DFT results

| Compound | Space group | Case | Theory | Remark | Result | measured |
|---|---|---|---|---|---|---|
| Ga2TeSe | - | free-standing 2D crystal | DFT (PBEsol) | doubtful | electron affinity (EA) 3.84 eV | - |
| marcasite-type NiAs2 | - | +1.6% biaxial strain in the (001) plane | MACE-MPA-0 (machine-learned potential) | - | cell volume per atom 16.8 Å³/atom | unstrained NiAs2 (Pnnm): volume 16.29 Å³/atom (diffraction) |
| AuYTe2 | R3m, No. 160 | - | PW91 | - | avg. Fermi velocity vF 2.010 10⁵ m/s | - |
| tetragonal BaO2 | I4/mmm | - | GW (G₀W₀@PBE) | - | calculated smallest direct gap 3.981 eV | - |